DFT results

With MACE-MPA-0 (machine-learned potential), we obtain for ThHg2 [P6_3/mmc] (-1.2% biaxial strain in the (10-10) plane) (remark: without LO-TO splitting) a highest zone-center phonon of 129 cm-1. With DFT-r2SCAN, we obtain for Cs2NaScF6 [Fm-3m] (remark: doubtful) an electron effective mass of 7.44 m_e. With DFT-PBEsol, we obtain for Mn2OS [P-6m2] (at 10 GPa) a volume of 10.1 Å³/atom. With DFT-PBEsol, we obtain for beta-FeB a magnetic moment of 0.58 μB/atom. When it is measured, the saturation moment per atom is 0.56 μB (extrapolated to 0 K). With DFT-PBE, we obtain for Co2CuAl [P3m1] a volume of 12.1 Å³/atom. Calculations on MoVS2Te2 [P3m1] (+0.75% uniaxial strain along [1-100]) with PBE+D3(BJ) yield a volume of 20.5 Å³/atom. With PET-MAD-S 1.6+D3(BJ) (machine-learned potential), we obtain for In2GaAl2P5 [R3m] (+1% biaxial strain in the (10-10) plane) a volume of 22.5 Å³/atom. Calculations on Ga2Al3P5 [Imm2] with HSE06@PBE yield a theoretical band gap of 2.29 eV. Calculations on CoNi2Si6 [Immm] with GFN1-xTB (tight binding) yield a volume of 14.4 Å³/atom. With DFT-PBEsol, we obtain for LiLaVAs2 [Pmmm] (+2.4% biaxial strain in the (100) plane) a density of states within about 0.2 eV of the Fermi level of 0.665 states/eV per atom, a spin polarisation near the Fermi level of 26.23 %, a largest spin moment on one atom of 1.788 μB and a mean in-plane stress, positive in tension of 2.561 GPa. Calculations on SrTiRu2Si2 [P4mm] with DFT-PBE yield a density of states within about 0.2 eV of the Fermi level of 0.680 states/eV per atom. Calculations on GaInN2 [P4/nmm] with PET-OMAD-S (machine-learned potential) yield a bulk modulus of 179 GPa. Calculations on Ga2Al3As5 [R3m] with DFT (LDA) yield an electron effective mass of 0.07 m_e. With PW91, we obtain for BaSi2 [P6/mmm] a volume of 25.5 Å³/atom. Measurements on it find a volume of 26.87 Å³/atom (diffraction). With MACE-MPA-0 (machine-learned potential), we obtain for Mg2GeO2S2 [Cm] (-1.2% biaxial strain in the (001) plane) an energy relative to the unstrained cell of 1.784 meV/atom and a mean in-plane stress, positive in tension of -1.561 GPa. With DFT-PBE, we obtain for TaTi3Si3Ge [Pmm2] (remark: doubtful: it includes the strain energy of another functional's geometry) a formation energy of -0.42 eV/atom. Calculations on GaCuS2 [P3m1] with WC yield a lowest optical phonon at the zone centre (negative if imaginary) of 58.57 cm⁻¹. With PET-OMAD-S (machine-learned potential), we obtain for In2GaAlS6 [P-6m2] (at 0.5 GPa) a volume of 20.6 Å³/atom. Calculations on CuNiRh2F12 [P-1] with AM05 (remark: doubtful: it includes the strain energy of another functional's geometry) yield a formation energy of -1.53 eV/atom. Calculations on CuZn5O6 [P3m1] with DFT-PBE yield a density of 5.501 g/cm³, a mean distance to the nearest neighbour of 1.989 Å, a lattice constant a of 3.268 Å, a lattice constant c of 15.87 Å and a mean distance from the Cu site to its 4 nearest neighbours of 1.991 Å. Calculations on Be2YNbSi2 [P-3m1] (-1% biaxial strain in the (0001) plane) with DFT-PBEsol yield a volume of 14.4 Å³/atom. Calculations on Ga3As2Sb [Imm2] (+1.5% biaxial strain in the (001) plane) with PET-OMat-S (machine-learned potential) yield a volume of 26.2 Å³/atom. With DFT-r2SCAN, we obtain for bcc Cr a bulk modulus of 285 GPa. In the lab, it shows a bulk modulus of 152.3 GPa (bcc, 298 K, derived from single-crystal elastic constants). With DFT (LDA), we obtain for SmPd2Ga2 [I4/mmm] (-1% biaxial strain in the (110) plane) a magnetic moment of 1.19 μB/atom.